Calculated properties

NiHf₂S₄ [Cm] by r²SCAN (remark: without LO-TO splitting) => highest-frequency Γ mode without LO–TO splitting 382 cm^-1
SbPoCl [P6₃mc] by r²SCAN+rVV10 (remark: without LO-TO splitting) => highest-frequency Γ mode without LO–TO splitting 206 cm^-1
SrGe(BO₃)₂ [R3̄] by r²SCAN (remark: without LO-TO splitting) => highest-frequency Γ mode without LO–TO splitting 1245 cm^-1
BaLaAlS₄ [P2₁/m] by r²SCAN+rVV10 (remark: has imaginary modes; without LO-TO splitting) => highest-frequency Γ mode without LO–TO splitting 487 cm^-1
RbBO₂ [R3̄c] by r²SCAN (remark: without LO-TO splitting) => highest-frequency Γ mode without LO–TO splitting 1537 cm^-1
HoMoB4 [Pbam] by r²SCAN (remark: without LO-TO splitting) => highest-frequency Γ mode without LO–TO splitting 886 cm^-1
SrAg₂S₂ [I4₁/amd] by r²SCAN (remark: without LO-TO splitting) => highest-frequency Γ mode without LO–TO splitting 339 cm^-1
SrGeOS [Pbcm] by r²SCAN (remark: without LO-TO splitting) => highest-frequency Γ mode without LO–TO splitting 627 cm^-1
Zn₃MnSe₄ [I4̄2m] by r²SCAN (remark: without LO-TO splitting) => highest-frequency Γ mode without LO–TO splitting 230 cm^-1
Ga₄GeSb₂Se [I4̄2m] by r²SCAN+rVV10 (remark: without LO-TO splitting) => highest-frequency Γ mode without LO–TO splitting 268 cm^-1
Lu₂TiO₅ [Pnma] by r²SCAN (remark: without LO-TO splitting) => highest-frequency Γ mode without LO–TO splitting 755 cm^-1
Pt₂In₁₄Ga₃O₈F₁₅ [R3̄] by r²SCAN (remark: without LO-TO splitting) => highest-frequency Γ mode without LO–TO splitting 677 cm^-1
ErVO₄ [I4₁/a] by r²SCAN (remark: without LO-TO splitting) => highest-frequency Γ mode without LO–TO splitting 849 cm^-1; vs expt.: ErVO4 (I41/amd): highest zone-centre phonon 890 cm⁻¹ (Raman)
Sr5Sn2As6 [Pbam] by r²SCAN+rVV10 (remark: without LO-TO splitting) => highest-frequency Γ mode without LO–TO splitting 228 cm^-1
Y₃AgGeS₇ [P6₃] by r²SCAN (remark: without LO-TO splitting) => highest-frequency Γ mode without LO–TO splitting 429 cm^-1
CuMnP₂S₆ [C2] by r²SCAN+rVV10 (remark: without LO-TO splitting) => highest-frequency Γ mode without LO–TO splitting 590 cm^-1